Computed values

Experimentally, NiO (R-3m) has an ordered moment of 1.8 μB (NaCl type, rhombohedrally distorted, for Ni). When NiO (space group R-3m, rhombohedral) is calculated with HSE06, the largest spin moment on one atom is 1.701 μB.
We ran WC on Fr2MoAgCl6 (space group Fm-3m, cubic) and found that its largest spin moment on one atom is 2.170 μB.
We ran TASK on Na3MnH6 (space group R-3, rhombohedral) (-3.6% biaxial strain in the (11-20) plane) and found that its largest spin moment on one atom is 3.671 μB.
When CdMn2TiO6 (space group R3, rhombohedral) is calculated with r²SCAN, the largest spin moment on one atom is 4.149 μB.
When VCuNi (space group P-6m2, hexagonal) (on the lattice of VPtNi) is calculated with vdW-DF (remark: doubtful), the largest spin moment on one atom is 0.001 μB.
We ran LDA on ZrVI6 (space group P-31m) (remark: not the ground state) and found that its largest spin moment on one atom is 2.203 μB.
We ran PBEsol on CoGa2Se4 (space group I-42m) and found that its largest spin moment on one atom is 2.028 μB.
We ran HSE06 on CsOsF6 (space group R-3) and found that its largest spin moment on one atom is 1.728 μB.
We ran r²SCAN on NaLi2MoF6 (space group R-3) (-1.5% uniaxial strain along [0001]) and found that its largest spin moment on one atom is 1.988 μB, its energy relative to the unstrained cell is 0.652 meV/atom and its uniaxial stress, positive in tension is -1.133 GPa.
Experiment gives NaLa2RuO6 (P21/c) an ordered moment of 1.87 μB (for Ru, at 4 K, by neutron diffraction, on a powder). We ran HSE06 on NaLa2RuO6 (space group C2/m) (remark: not the ground state) and found that its largest spin moment on one atom is 1.853 μB.
We ran r²SCAN on Ra2LaOsO6 (space group Fm-3m) (remark: not the ground state) and found that its largest spin moment on one atom is 1.622 μB.
We ran HSE06 on CrSbF6 (space group R-3, rhombohedral) (+4.5% shear strain between [1-100] and [0001]) and found that its largest spin moment on one atom is 2.594 μB, its energy relative to the unstrained cell is 3.147 meV/atom and its shear stress is 1.489 GPa.
When CoPt3O6 (space group Cmmm, orthorhombic) is calculated with r2SCANh (remark: not the ground state), the largest spin moment on one atom is 2.720 μB.
When Ca4ZnCuO6 (space group C2/m, monoclinic) is calculated with r²SCAN, the largest spin moment on one atom is 0.582 μB.
When AgNi2AlO4 (space group I-42m, tetragonal) (on the lattice of AgZn2AlO4) is calculated with r2SCAN+rVV10, the largest spin moment on one atom is 1.596 μB.
When unstrained Ba2LaRuO6 (P-1) is measured, the ordered moment is 1.96 μB (powder, for Ru, neutron diffraction). We ran r2SCAN+rVV10 on Ba2LaRuO6 (space group R-3) (+1.5% biaxial strain in the (0001) plane) (remark: not the ground state) and found that its largest spin moment on one atom is 2.089 μB.